First-principles data

AgTeS₂ (space group Pmn2₁, #31) by SCAN+rVV10 (remark: doubtful: the average over energy may be far from the value at the Fermi level itself, and can even change the other way) → DOS within ~0.2 eV of EF 0.182 states/eV per atom
Cu₉Ca₂Sr (space group R-3m, #166) by PBEsol → calculated density 6.461 g/cc, average nearest-neighbor distance ⟨dNN⟩ 2.618 Å, unit-cell edge length a 5.166 Å, c 24.68 Å, avg. 1NN shell distance (Cu site) 2.549 Å
AlV₂ (space group Cmcm, #63) by LDA → DOS within ~0.2 eV of EF 0.882 states/eV per atom
MoHf₂Se₄Te₂ (space group P-6m2, #187) by rev-vdW-DF2 → DOS within ~0.2 eV of EF 0.318 states/eV per atom
NbVO₄ (space group P-42₁m, #113) by LAK (remark: doubtful: it includes the strain energy of another functional's geometry) → ΔEf -2.85 eV per atom
SnTi₂PbO₆ (space group Fm-3m, #225), at p = 8 GPa by HSE06 → volume per atom 11.6 A^3/atom
BiGd₂O₂ (space group I4/mmm, #139) by HSE06 → volume per atom 20.9 A^3/atom
AlIr₂Mn₂Ti₂Ge (space group P-4m2, #115) by HSE06 → ΔEf -0.46 eV per atom
Al₂NiSc (space group Cmcm, #63), [100] axis strained uniaxially by +3.6% by LDA → volume per atom 15.3 A^3/atom
Zr₃Pb₂O₈ (space group C2/m, #12), +0.5% (010) biaxial strain by PBEsol → E_strain 0.286 meV atom⁻¹, avg. in-plane stress (+ = tension) 0.659 GPa
Al₄Co₃Ni (space group P4/mmm, #123) by optB88-vdW → volume per atom 11.8 A^3/atom
SnPb₃MgSe₅ (space group R3m, #160) by PBEsol → ΔEf -0.64 eV per atom
NiRu₂Ti (space group P4/mmm, #123) by PBEsol → minimum optical phonon frequency ω_min at the Γ point (imaginary modes negative) 147.9 1/cm
ilmenite-type NbLiO₃, [1-100] axis strained uniaxially by +2.25% by r2SCAN (remark: doubtful) → directionally averaged hole effective mass (harmonic mean) 1.802 m₀
CB4Cl6O (space group R3m), at 0.5 GPa by r2SCAN+D3(BJ) (remark: doubtful) → directionally averaged hole effective mass (harmonic mean) 5.840 m₀
SbNO₂H₆ (space group Cmmm, #65) by r2SCAN+D3(BJ) (remark: doubtful) → calculated density 2.830 g/cc, unit-cell parameter b 6.461 Å
ordered Zr₀.₅Hf₀.₅PdSi₂ (space group Pm, #6) by r2SCAN (remark: doubtful: it relaxed to a cell whose proportions differ from the given one's by over 8%) → DOS within ~0.2 eV of EF 0.335 states/eV per atom
La2Co4GeSb3 (space group P-4m2) by PBEsol → DOS within ~0.2 eV of EF 0.702 states/eV per atom, spin polarisation near the Fermi level 2.43 %, G_VRH 50.62 GPa, E_Hill 133.5 GPa, elastic stiffness coefficient c11 198.0 GPa, elastic stiffness coefficient c12 68.77 GPa
BaP₂O₆ (space group C2/c, #15), fixed BaAs₂O₆ cell by r2SCAN → directionally averaged hole effective mass (harmonic mean) 2.801 m₀
C₂₄H₁₈NPS (space group P-1, #2) by rVV10 (remark: doubtful) → directionally averaged hole effective mass (harmonic mean) 4.186 m₀
SnMgCl₆ (space group P312, #149) by r2SCAN → ΔEf -1.45 eV per atom
defect chalcopyrite HgGa2Se4 (space group I-4), +3% uniaxial strain along [001], other dimensions held by AM05 → directionally averaged hole effective mass (harmonic mean) 0.254 m₀
Ge₃Cl₈ (space group F-43c, #219), at p = 6 GPa by r2SCAN+D3(BJ) → unit-cell edge length a 15.93 Å, calculated density 3.294 g/cc, average nearest-neighbor distance ⟨dNN⟩ 2.112 Å, minimum first-shell distance around Ge 2.084 Å, longest Ge bond length in the first coordination shell 2.357 Å, relative change in volume ΔV/V0 -22.87 %
NbNa₂CsSe₄ (space group I-42m, #121) by DD-PBE0 → theoretical VBM–CBM gap 3.03 eV
Cu₃AgPd (space group C2/c, #15) by EAM (force field) → K0 132 GPa
Sn₃HfS₆Se₂ (space group P3m1, #156) by rev-vdW-DF2 → volume per atom 23.7 A^3/atom
Ti₂PdNi (space group Pm, #6) by rMS-RPBEl → theoretical VBM–CBM gap 0.00 eV
PbAu₂ (space group Fm-3m, #225) by r2SCAN (remark: doubtful) → ΔEf 0.19 eV per atom; vs experimental value: PbAu2 (Fd-3m): formation enthalpy -0.0321 eV per atom (at 298 K, by solution calorimetry in liquid lead)
ZnAg₂Hf₂F₁₄ (space group C2/m, #12), at p = 2.5 GPa by PBEsol → volume per atom 13.7 A^3/atom
ZrTi₃O (space group Pm-3m, #221) by HSE06 → volume per atom 15.1 A^3/atom
C₅Cl₃MnO₅Sn (space group P2₁/c, #14), +2% biaxial strain in (001), no Poisson relaxation by LDA → electron effective mass 1.73 m₀
Hf₂Ge (space group I4/mcm, #140), [110] axis strained uniaxially by +1.5% by PBEsol → volume per atom 18.9 A^3/atom